DFT results

Ag3SbO4 (No. 15), lattice fixed to that of Ag3AsO4; HSE06; theoretical smallest direct gap: 1.046 eV
Cd3Zn2Se3Te2 (No. 8), under uniaxial strain of -2.25% in the [100] direction; GLLB-SC; theoretical smallest direct gap: 1.087 eV
C8H6I4 (P-1), at 3 GPa; DD-r²SCANH; theoretical smallest direct gap: 3.817 eV
VAsO5 (No. 129); DD-RSH-CAM; theoretical smallest direct gap: 5.450 eV; median energy of the optical transitions: 10.26 eV
CSe2 (Pa-3), at 2 GPa; LDA; theoretical smallest direct gap: 1.803 eV
MgZnPbTiO6 (No. 146); B1WC; theoretical smallest direct gap: 3.314 eV
C18Br2F10N2S2 (No. 14), pressure: 2 GPa; HSE12; theoretical smallest direct gap: 3.232 eV
YAuSnS3 (Cmcm), +1.5% biaxial strain in the (001) plane; SCAN; theoretical smallest direct gap: 1.212 eV
COS (No. 160), pressure: 4 GPa; DD-r²SCANH; theoretical smallest direct gap: 7.341 eV
Cd5HgS3Te3 (No. 8); HSE06; theoretical smallest direct gap: 1.107 eV
2H-CuAlO2, uniaxial strain ∥ [11-20]: +2.4%, transverse dimensions constant; vdW-DF-C09; theoretical smallest direct gap: 2.616 eV
ZnSiO3 (Pnma); TASK; theoretical smallest direct gap: 5.770 eV
Pd2TeSeO6 (No. 8), uniaxial strain ∥ [010]: +2%, transverse dimensions constant; GW (G0W0 from HSE06); theoretical smallest direct gap: 3.107 eV
C2H6Zn (No. 14), pressure: 6 GPa; GW (G0W0 from r²SCAN); theoretical smallest direct gap: 6.433 eV
Cs2UO4 (Cmmm); r2SCAN; theoretical smallest direct gap: 2.292 eV
Cu4CdHgBr8 (No. 38); HSE06; theoretical smallest direct gap: 1.601 eV; median energy of the optical transitions: 7.822 eV
scheelite-type LuVO4 (I41/a); HSE06; theoretical smallest direct gap: 4.133 eV [measured: LuVO4 (I41/amd): band gap 3.87 eV (luminescence excitation spectra)]
BaGe3O4 (No. 190), +2.4% (10-10) biaxial strain, out-of-plane dimension fixed; PBEsol; theoretical smallest direct gap: 2.166 eV
C10H6N2O4 (P-1); DD-RSH-CAM; theoretical smallest direct gap: 4.216 eV
Ge3Si3N8 (No. 146), lattice fixed to that of Zr3Si3N8; r2SCAN; theoretical smallest direct gap: 0.937 eV
C12H12Te4 (No. 12), pressure: 4.5 GPa; r²SCAN+D3(BJ); theoretical smallest direct gap: 0.354 eV
α-cristobalite SiO2; DD-RSH-CAM; theoretical smallest direct gap: 10.84 eV [measured: SiO2 (P42/mnm): optical gap 8.75 eV (single crystal, 290 K, optical absorption threshold)]
Hg2Zn5S7 (I-4m2); optB88-vdW; theoretical smallest direct gap: 0.783 eV
stibnite Sb2S3, +0.75% shear deformation between [001] and [010]; CAM-B3LYP; theoretical smallest direct gap: 4.517 eV [measured: unstrained Sb2S3 (Pnma): smallest direct gap 1.72 eV (single crystal, direct, optical absorption)]
C14H12O8S4 (No. 2), uniaxial strain ∥ [100]: +3.6%, transverse dimensions constant; GW (G0W0 from r²SCAN); theoretical smallest direct gap: 3.113 eV
Zn4S2SeTe (No. 6), (001) plane strained biaxially by -2.4%; GW (G0W0 from r²SCAN); theoretical smallest direct gap: 1.826 eV
CrF6 (No. 148), pressure: 6 GPa; rev-vdW-DF2; theoretical smallest direct gap: 1.700 eV
CaZrSeO6 (No. 149), (11-20) plane strained biaxially by -1.6%; SCAN+rVV10; theoretical smallest direct gap: 2.752 eV
γ-TeO2, +6.75% shear deformation between [010] and [100]; DD-r²SCANH; theoretical smallest direct gap: 5.373 eV [measured: unstrained TeO2 (alpha-TeO2 (paratellurite), P41212): smallest direct gap 3.79 eV (powder, diffuse reflectance spectroscopy)]
MgTeMoO6 (No. 18), (001) plane strained biaxially by +3%; r²SCAN+rVV10; theoretical smallest direct gap: 3.389 eV
ZnTe (No. 181), -3.6% (11-20) biaxial strain, out-of-plane dimension fixed; GW (G0W0 from r²SCAN); theoretical smallest direct gap: 1.645 eV [measured: unstrained ZnTe (zinc blende, F-43m): band gap 2.25 eV]
Cu2CdSiS2Se2 (No. 5), +0.75% shear deformation between [100] and [010]; r²SCAN+D4+SOC; theoretical smallest direct gap: 1.113 eV